First-principles data

At the r²SCAN+rVV10 level, PdAs6H12O4 (C2/m, No. 12) shows a formation energy from the elements of -0.25 eV/atom.
Experimentally, unstrained PdTe2 (C6, P-3m1) has a band gap of 0 eV (a metal, no gap). At the WC level, PdTe2 (P-3m1, No. 164) (-1% (0001) biaxial strain) shows a calculated Eg of 0.00 eV.
At the rev-vdW-DF2 level, Re4S2SeTe5 (Pm, No. 6) shows an average DOS within approximately ±0.4 eV of the Fermi level of 0.310 states/eV per atom.
According to PBEsol, MoAg (Cmmm, No. 65) (+1% axial strain in the [001] direction) (remark: doubtful) has a mean magnitude of the group velocity on the Fermi surface of 4.989 10⁵ m/s.
According to MACE-MPA-0 (machine-learned potential), FeCo6Pt7 (P4/mmm, No. 123) has a C44 of 133.4 GPa, a ν (Hill average) of 0.298, a polycrystalline longitudinal sound velocity of 4.940 km/s, a transverse sound velocity vt of the polycrystalline aggregate of 2.648 km/s and a Debye temperature from elastic constants of 368.7 K.
According to GW (G0W0 from PBE), cubic perovskite RbCdF3 has a calculated lowest direct band-gap energy E_dir of 7.401 eV.
According to rev-vdW-DF2, MoSn2S6 (R-3, No. 148) (-0.5% axial strain in the [0001] direction) has a strain energy per atom of 0.039 meV per atom and a σ_uniaxial (tensile > 0) of -0.120 GPa.
According to PBE+D3(BJ), InGaSSe (P3m1, No. 156) (-1.5% (0001) biaxial strain) has a mean atomic volume of 24.7 Å3/atom.
According to PBE, DyCrB2 (Imma, No. 74) has a unit cell dimension a of 4.030 Å, a unit-cell parameter b of 5.220 Å and a c lattice constant of 10.14 Å.
According to LDA, V2S5 (Cmmm, No. 65) (Cmmm starting structure) has a mean atomic volume of 20.5 Å3/atom.
According to LDA, NbSSe (P-6m2, No. 187) (remark: doubtful) has an average DOS within approximately ±0.4 eV of the Fermi level of 0.697 states/eV per atom.
According to r²SCAN, PdNiGeSi (Pm, No. 6) (+2.4% axial strain along [100] at fixed cross-section) (remark: doubtful: the k-mesh, or the interpolation on it, may be too coarse) has a strain energy per atom of 5.463 meV per atom and a σ_uniaxial (tensile > 0) of 4.608 GPa.
According to PBE, InGaAl2N4 (P-42m, No. 111) has a harmonic mean of the directional hole effective masses of 0.457 m0.
At the rev-vdW-DF2 level, SnBi2Sb2Te7 (P3m1) (+2.4% biaxial strain in the (0001) plane, other dimensions held) shows a strain energy per atom of 10.31 meV per atom and an average in-plane stress (tensile positive) of 1.961 GPa.
At the PBE+D3(BJ) level, SeF4 (P212121) shows a mean atomic volume of 16.0 Å3/atom.
According to PBEsol, BaMnSb2 (I4/mmm, No. 139) has a magnetic moment of 0.00 μB/atom.
According to MACE-MPA-0+D3(BJ) (machine-learned potential), GdGa2AlO6 (Cm, No. 8) has a mean atomic volume of 12.3 Å3/atom.
According to PBEsol, NbV3O8 (Cmmm, No. 65) has an average DOS within approximately ±0.4 eV of the Fermi level of 0.443 states/eV per atom, a near-EF spin polarization of 79.85 % and a maximum spin magnetic moment on a single atom of 1.030 Bohr magnetons.
At the MACE-MPA-0 (machine-learned potential) level, Pt4GeSi (Pmmn, No. 59) (remark: doubtful: it relaxed to a cell whose proportions differ from the given one's by over 8%; without LO-TO splitting) shows a highest phonon wavenumber at q = 0 (without LO–TO splitting) of 371 cm-1.
At the CHGNet 0.3.0 (machine-learned potential) level, NiRu (R-3m, No. 166) (+2.4% (0001) biaxial strain) shows a strain energy per atom of 15.32 meV per atom and an average in-plane stress (tensile positive) of 7.848 GPa.
According to PW91, rutile-type MgH2 has a harmonic mean of the directional hole effective masses of 1.001 m0.
When Pd3Bi2Se2 (C2/m) is measured, a = 11.748, b = 8.433, c = 8.422 Å (293 K, X-ray powder diffraction, on the paper's own axes). According to PBE, parkerite-type Pd3Bi2Se2 (+2% (100) biaxial strain) has a unit cell dimension a of 11.91 Å, a unit-cell parameter b of 8.740 Å, a c lattice constant of 8.707 Å, a crystal density of 9.204 g/cc, an avg. NN distance rNN of 2.602 Å and a minimum first-shell coordination distance d_min of Se of 2.482 Å.
At the MACE-MPA-0 (machine-learned potential) level, HfVO4 (P-421m) (+2% biaxial strain in the (001) plane) shows a strain energy per atom of 6.094 meV per atom and an average in-plane stress (tensile positive) of 3.913 GPa.
Measurements on Sn (white tin (β, body-centred tetragonal), I41/amd) find a density of 7.3 g/cm³. According to PBE, simple cubic Sn (remark: doubtful) has a crystal density of 6.741 g/cc.